## double perovskite Sr2CuIrO6
r²SCAN with the gap of HSE06, with independent particles results
film k at 193 nm: 1.12
index of refraction of the film at 193 nm: 1.70
thickness for OD 3 at 193 nm: 96 nm

## La3Rh7Pd2 in R-3m
DFT (r2SCAN) results
⟨ε2^inter⟩ (λ = 800–2500 nm): 54.2
average C_abs/V of a small sphere in water (λ = 700–1350 nm): 3.7 μm² per μm³
average C_abs/V of a small sphere in water (λ = 400–700 nm): 13.0 μm² per μm³

## NaCl-type ScBi
DFT (r2SCAN) results
rigidity modulus: 36 GPa
E-modulus: 92 GPa

## MgV4O10 in P-1
r²SCAN+U results
D_calc: 3.40 g/cc
E_compound − E_competing phases: 52 meV atom⁻¹

## Ca5Ni2As in I4/mcm
r²SCAN, harmonic results
lowest optical phonon frequency ω_opt(Γ) in r2SCAN (< 0 if imaginary): 60 1/cm
r2SCAN maximum zone-center phonon frequency without the nonanalytic correction: 254 1/cm
lowest cell-doubling phonon frequency (r2SCAN, negative if imaginary): -19 1/cm
frequency of the most unstable phonon mode from r2SCAN (negative, or 0 if all modes are stable): -19 1/cm
ω_max (r2SCAN): 254 1/cm

## Sr3(BO3)P in P63/mmc
hybrid DFT (HSE06) results
computed smallest direct band-gap energy Eg,dir: 3.16 eV

## (1 3 0) K2Te3 surface in Cmc21
r²SCAN+rVV10 results
specific surface energy: 0.32 J m-2

## Ti2VO4 in Fdd2, temperature: 300
hybrid DFT (HSE06) results
fraction of the scattering of heat-carrying phonons arising from four-phonon (4ph) processes in an HSE06 Boltzmann transport calculation at room temperature: 3.0 %
κ-weighted median phonon MFP (HSE06, BTE, 300 K): 37.7 nm

## Mg4ZnSe5 in Cmc21
hybrid DFT (HSE06) results
formation energy from the elements: -1.30 eV per atom

## olivine LiFeAsO4 in Pnma
Boltzmann equation in r²SCAN+U results
mean phonon Γ/ω at room temperature (r2SCAN+U BTE): 8.71 %

## NiMnFeO4 in Imma
DFT (r2SCAN) results
formation energy from the elements: -1.72 eV per atom

## β-Si3N4 in P63/m
r²SCAN+rVV10 results
total magnetic moment per atom: 0.00 Bohr magnetons per atom

## LaSc2S4 in Cmcm
r²SCAN, from the optical spectrum results
ħω_p (Drude): 2.33 eV

## Ba2SrZn2P4 in C2/m
DFT (r2SCAN) results
incompressibility: 53 GPa

## CaSb4O9 in P2/c
hybrid DFT (HSE06) results
computed smallest direct band-gap energy Eg,dir: 3.58 eV
D_calc: 5.77 g/cc
E_compound − E_competing phases: 141 meV atom⁻¹

## Al4CO4 in Cmc21, temperature: 300
hybrid DFT (HSE06) results
maximum directional lattice thermal conductivity κ_lat at room temperature (BTE with HSE06 force constants): 60.58 W/(m·K)
isotropic average of κl at room temperature in the absence of isotopic disorder (HSE06 Boltzmann transport calculation): 48.64 W/(m·K)
fraction of the scattering of heat-carrying phonons arising from four-phonon (4ph) processes in an HSE06 Boltzmann transport calculation at room temperature: 3.0 %
κ-weighted median phonon MFP (HSE06, BTE, 300 K): 204.1 nm
a-axis lattice thermal conductivity at room temperature (BTE, HSE06): 60.58 W/(m·K)
lattice contribution to the thermal conductivity along b at room temperature (Boltzmann transport, HSE06 hybrid functional): 37.91 W/(m·K)

## (-1 1 3) Sr4SnN4 surface in P-1
r²SCAN+U results
IP: 2.58 eV

## Ba4CaCu2O6(CO3) in Pmm2
r²SCAN+U+rVV10 results
D_calc: 5.33 g/cc
E_compound − E_competing phases: 24 meV atom⁻¹

## In2TeSe in R3m
r²SCAN+rVV10 results
incompressibility: 26 GPa

## Sr2CuAs2O8 in C2/m
Boltzmann equation in r²SCAN+U results
remark: without scattering by spins
lattice thermal conductivity anisotropy κ_max/κ_min at room temperature (r2SCAN+U, BTE): 1.54
lowest directional κL at room temperature (r2SCAN+U, phonon BTE): 5.62 W/(m·K)
average κ_lat (r2SCAN+U, 300 K): 7.38 W/(m·K)

## Ba2HfSnO6 in Fm-3m
DFT (r2SCAN) results
D_calc: 7.75 g/cc
E_compound − E_competing phases: -8 meV atom⁻¹
atomisation energy per atom: 6.15 eV per atom

## TiAu2 in I4/mmm
DFT (r2SCAN) results
volume per atom: 16.9 Å3/atom
observed: volume = 16.74 Å³/atom (diffraction)

## Tl5As in C2/m
DFT (r2SCAN) results
D_calc: 10.39 g/cc
E_compound − E_competing phases: 33 meV atom⁻¹
DOS at the Fermi level: 0.34 per eV per atom

## CuPt-ordered InGaP2
r²SCAN's bands fitted to HSE06's (with spin-orbit coupling) results
E_CBM − E_VBM of the bands used (HSE06+SOC): 1.64 eV